Calculated properties

Experimentally, BaCF2MnO3 (P63/m) has a = 4.912, c = 9.919 Å (diffraction). Calculations on BaCF2MnO3 [P63/m, #176] (spin-paired calculation) with DFT (r2SCAN) (remark: doubtful) yield a unit-cell parameter c of 9.895 Å.
With DFT (r2SCAN), we obtain for Co5Mn4 [I4/mmm, #139] (+1.2% strain applied along the [100] axis) a unit-cell parameter c of 2.865 Å, a density ρ of 7.777 g/cm3, a mean distance to the closest neighbouring atom of 2.437 Å, a minimum first-shell distance around Co of 2.426 Å, a longest Co–X distance (X = first-shell neighbor) of 2.566 Å and an average strain perpendicular to the loading direction of -0.403 %.
Calculations on ZrMn2Zn3 [P4/mmm] with DFT-PBEsol (remark: not the ground state; doubtful) yield a unit-cell parameter c of 9.423 Å.
Calculations on MoS3 [Imma] with DFT (r2SCAN) (remark: doubtful: two programs disagree under PBEsol) yield a unit-cell parameter c of 5.602 Å.
Calculations on CCl2N2Sr2 [P-3m1, #164] with hybrid DFT (HSE06) (remark: doubtful: two programs disagree under PBEsol) yield a unit-cell parameter c of 11.32 Å.
As measured, unstrained MnTe (wurtzite, P63mc) has a = 4.48, c = 7.32 Å (298 K). As measured, unstrained MnTe (α, NiAs type, P63/mmc) has a density of 6.062 g/cm³ (298 K, X-ray unit cell volume). With DFT-PBEsol, we obtain for wurtzite MnTe [P63mc] (+1% biaxial strain in the (10-10) plane) (remark: not the ground state) a unit-cell parameter c of 7.288 Å, a density ρ of 4.912 g/cm3, a mean distance to the closest neighbouring atom of 2.712 Å, a minimum first-shell distance around Te of 2.712 Å, a longest Te–X distance (X = first-shell neighbor) of 2.723 Å and a lattice strain perpendicular to the (10-10) planes of -1.195 %.
Calculations on Hf2InN [R-3m, #166] (+2% strain applied along the [11-20] axis) with DFT (r2SCAN) yield a unit-cell parameter c of 22.12 Å, a density ρ of 11.98 g/cm3, a mean distance to the closest neighbouring atom of 2.443 Å, a minimum first-shell distance around N of 2.229 Å, a longest N–X distance (X = first-shell neighbor) of 2.253 Å and an average strain perpendicular to the loading direction of -0.503 %.
With DFT (r2SCAN), we obtain for CaNi3Si2 [P6/mmm, #191] (-2% biaxial strain parallel to (10-10)) a unit-cell parameter c of 3.500 Å, a density ρ of 5.577 g/cm3, a mean distance to the closest neighbouring atom of 2.407 Å, a minimum first-shell distance around Ni of 2.288 Å, a longest Ni–X distance (X = first-shell neighbor) of 2.612 Å and a lattice strain perpendicular to the (10-10) planes of 1.838 %.
Experimentally, unstrained Sr3V2O7 (tetragonal, I4/mmm) has a = 3.839, c = 20.25 Å (polycrystal, powder X-ray diffraction). With DFT (r2SCAN), we obtain for Ruddlesden–Popper Sr3V2O7 [I4/mmm] (+1.2% uniaxial strain along [100]) a unit-cell parameter c of 20.08 Å, a density ρ of 5.270 g/cm3, a mean distance to the closest neighbouring atom of 2.089 Å, a minimum first-shell distance around Sr of 2.499 Å, a longest Sr–X distance (X = first-shell neighbor) of 2.740 Å and an average strain perpendicular to the loading direction of -0.311 %.
With DFT-PBEsol, we obtain for AlPu3 [P4mm, #99] (remark: doubtful) a unit-cell parameter c of 3.757 Å.
In experiments on PdF3 (R-3c), a = 5.009, c = 14.118 Å (PdF3 type). With DFT (r2SCAN), we obtain for PdF3 [R-3c] (remark: doubtful) a unit-cell parameter c of 14.22 Å.
Calculations on C4Cl3CoO4Si [R3, #146] (-0.75% strain applied along the [11-20] axis) with HSE06+D3 yield a unit-cell parameter c of 8.975 Å, a density ρ of 1.954 g/cm3, a mean distance to the closest neighbouring atom of 1.469 Å, a minimum first-shell distance around O of 1.135 Å, a longest O–X distance (X = first-shell neighbor) of 1.142 Å and an average strain perpendicular to the loading direction of 0.329 %.